PET-OMat-S (machine-learned potential) gives tetragonal CaCoP<sub>2</sub>Rh (space group #119) a C44 of 77.45 GPa, a Poisson's ratio (Voigt–Reuss–Hill average) of 0.259, a polycrystalline longitudinal elastic wave velocity v<sub>l</sub> of 5.837 km/s, a polycrystalline shear wave velocity of 3.329 km/s and a Θ<sub>D</sub> (elastic) of 445.9 K.

optB86b-vdW gives a lithium-on-titanium substitution (Li<sub>Ti</sub>) (12-fold site) in tetragonal Se<sub>4</sub>Ti<sub>5</sub> (space group #87) (with 10% lithium) an electronic DOS in a window of about ±0.4 eV centered on the Fermi energy of 0.750 states/eV per atom.

HSE06 hybrid DFT predicts that P substituting for As (next to 1 Ga and 3 In) in In6GaAs3Sb4 (space group P1) (1 in 6) has a calculated gap between the highest occupied and lowest unoccupied levels of 0.084 eV.

vdW-DF2 predicts that a (100)-oriented surface of tetragonal Si<sub>2</sub>Ti<sub>2</sub>V (space group #127) (12.9-Å-thick slab) has a WF of 4.38 eV.

r2SCAN meta-GGA predicts that a (11-20)-oriented surface of trigonal Ge<sub>3</sub>SeTe<sub>2</sub> (space group #156) (10.2-Å-thick slab) has an electron affinity χ of 4.14 eV.

r2SCAN+rVV10 gives a two-dimensional crystal of rhombohedral PS<sub>3</sub>Sn (space group #148) (3L) an avg. NN distance r<sub>NN</sub> of 2.202 Å, a geometric thickness (center to center of the outermost atoms) of 16.20 Å and a mean interlayer spacing ⟨d⟩ of 6.435 Å.

SevenNet-l3i5+D3(BJ) (machine-learned potential) gives monoclinic Ga<sub>6</sub>SSe<sub>5</sub> (space group #8) a formation energy per atom of -0.59 eV atom⁻¹.

AM05 predicts that monoclinic Cu<sub>2</sub>GeO<sub>4</sub> (space group #15) has a largest local spin magnetic moment μ<sub>spin</sub> of 0.035 μB. When Cu2GeO4 (I41/amd) is measured, the ordered moment is 0.89 μB (for Cu, 2 K, neutron powder diffraction).

DFT (PBEsol) gives a (010)-oriented surface of monoclinic Mn<sub>3</sub>NaO<sub>6</sub> (space group #12) (4.2-Å-thick slab) an electron affinity χ of 4.99 eV.

HISS gives a (010)-oriented slab of Rh<sub>2</sub>Ti (~8 Å thick, outermost Rh replaced by Ni) a WF of 4.02 eV.

DFT (PBEsol) predicts that Li3PrSb2 (space group P-3m1) has a magnetic moment per atom of 0.33 μB/atom.

SCAN predicts that a (11-20)-oriented surface of trigonal Pb<sub>2</sub>SeSnTe<sub>2</sub> (space group #156) (11.1-Å-thick slab) has an electron affinity χ of 3.98 eV.

HSE06 hybrid DFT predicts that the (0001) surface of NbIr3 (space group P63/mmc) (8.9 Å film) has a calculated bandgap energy of 0.00 eV.

MS2 predicts that tetragonal Cs<sub>2</sub>I<sub>4</sub>Mg (space group #139) (remark: doubtful: it includes the strain energy of another functional's geometry) has a formation energy per atom of -1.53 eV atom⁻¹.

WC gives monoclinic CdHg<sub>11</sub>S<sub>12</sub> (space group #6) (remark: doubtful: it includes the strain energy of another functional's geometry) a mixing energy relative to CdS and HgS in the R3m structure of 0.845 meV atom⁻¹.

HSE06 hybrid DFT gives a (11-20)-oriented surface of rhombohedral MnPdS<sub>2</sub> (space group #166) (6.2-Å-thick slab) a WF of 5.22 eV.